Simulation summary

Formula & Symmetry & System & expt. & Method & Remark & Result \\
\hline
AgCrS2 & R3m & - & a = 3.499, c = 20.549 Å (trigonal layered R3m, ceramic, 300 K, powder XRD) & DFT (PBE) & - & lattice parameter a 3.548 Å; c-axis lattice parameter 20.38 Å; density 5.021 g cm⁻³; mean nearest-neighbour distance 2.416 Å; closest atom–atom distance 2.393 Å \\
GaSe & #187 & 2D sheet, thickness of 2 layers & - & PBE+D3(BJ) & - & energy of cleavage 0.31 J m-2 \\
B2NP & #160 & (11-20) surface plane, 7.2 Å thick layer & - & SevenNet-l3i5 (machine-learned potential) & - & surface energy per unit area 0.12 J m-2 \\
tetragonal FeS & - & antimony-for-iron substitution (Sb_Fe), 1-in-16 replacement & - & rVV10 & doubtful: the cells may be in different spin or electronic states, so their differences needn't come from the stated change & mean density of states in a window of roughly ±0.4 eV centred on E_F 0.593 states/eV per atom \\
Y2GeSiO7 & #8 & neutral yttrium vacancy (V_Y), 33-atom supercell, referenced to the pure elements & - & DFT (PBE) & - & defect formation energy 14.30 eV \\
Cu2RhZr3 & #65 & (100) surface plane, 6.8 Å thick layer & - & DFT (PBEsol) & - & surface energy per unit area 1.83 J m-2 \\
Ge7Si & #156 & gallium-for-germanium substitution (Ga_Ge) (site 2 of 7), doped with 14.3% gallium & - & B3LYP & - & calculated electronic gap between occupied and empty levels 0.000 eV \\
gray tin (Sn) & - & (110) surface plane, 9.2 Å slab, dangling bonds saturated with H & bulk Sn (Fd-3m): band gap = 0 eV (at an unstated temperature) & DFT-LDA & - & calculated band gap E_g 0.81 eV \\
ZrHf2Se5Te & #156 & iodine-for-tellurium substitution (I_Te), 1-in-4 replacement & - & PBE+D3(BJ) & doubtful & mean density of states in a window of roughly ±0.4 eV centred on E_F 0.180 states/eV per atom \\
AsSbSTe2 & #160 & - & - & PBE+D3(BJ) & - & lattice parameter a 4.015 Å; c-axis lattice parameter 28.45 Å; density 6.071 g cm⁻³; mean nearest-neighbour distance 2.830 Å; average interlayer spacing 9.482 Å \\
AlB2P3 & #156 & (11-20) surface plane, 6.8 Å thick layer & - & DFT (PBE) & - & mean nearest-neighbour distance 2.000 Å; film thickness measured between the outermost atomic centers 6.230 Å; closest atom–atom distance 1.904 Å \\
Hf2W2N5 & C2/m & (010) surface, 6.4 Å film & - & DFT (PBEsol) & - & surface energy per unit area 1.50 J m-2 \\
CuAl2 & #10 & (001) surface plane, 19.7 Å thick layer & - & DFT-LDA & doubtful: it includes the strain energy of another functional's geometry & surface energy per unit area 1.18 J m-2 \\
BeO & P42/mnm & (001) surface, 4.0 Å film & - & DFT (PBEsol) & - & VBM depth below vacuum 6.73 eV \\
Hf2N2S & #194 & (11-20) surface plane, 7.1 Å thick layer & - & revPBE & - & calculated minimum vertical band gap 1.885 eV \\
Au4ZrHf & #12 & (100) surface plane, 8.7 Å thick layer & - & DFT (PBEsol) & - & vacuum work function 5.27 eV \\